Simulation summary

formula, space group, system, functional, remark, result, experiment
tetragonal Rb2Sc2As2S, I4/mmm, -, PET-MAD-S 1.6 (machine-learned potential), -, polycrystalline shear modulus in the Voigt-Reuss-Hill approximation 20.53 GPa; Hill-averaged Young's modulus 49.93 GPa; elastic modulus C11 103.1 GPa; elastic modulus C12 15.03 GPa; elastic modulus C13 4.70 GPa; elastic modulus C33 39.40 GPa, -
rhombohedral Ce2Zn17, R-3m, -, PBEsol, -, V/N 16 A^3/atom, volume 16.68 Å³/atom (diffraction)
rhombohedral MgTi2TaO6, R3, -, PBEsol, -, V/N 11 A^3/atom, -
rhombohedral Zr2Ti2Ru3N7, R3m, -, HSE06, -, calculated Eg 0.0 eV, -
orthorhombic NaTaF3, Imma, -, PBEsol, -, lowest zone-center optical phonon frequency (negative if imaginary) -236.9 cm-1, -
tetragonal CrMnCo4Al2, P4/mmm, -, PBEsol+DMFT, -, largest paramagnetic-state d-shell local moment at long times 3.293 μB; largest instantaneous d-electron local moment 3.503 μB, -
Nb6MnMg, Pm-3, "-2.4% uniaxial strain along [111], other dimensions held", HSE06, -, calculated Eg 0.0 eV, -
monoclinic FeMnPtPd2Ni3, Pm, at 6 GPa, HSE06, doubtful: the cell isn't fully relaxed, calculated Eg 0.0 eV, -
Zn3HfRh8, P3m1, -, r2SCAN, -, V/N 15 A^3/atom, -
monoclinic Al3BNP3, Cm, -, r2SCAN, -, calculated direct band gap 0.579 eV, -
rhombohedral Ga7P2N2Sb3, R3m, -, PET-OMat-S (machine-learned potential), -, V/N 22 A^3/atom, -
monoclinic ZrSn2PtSe8, P2/m, at 4 GPa, HSE12, -, calculated Eg 0.7 eV, -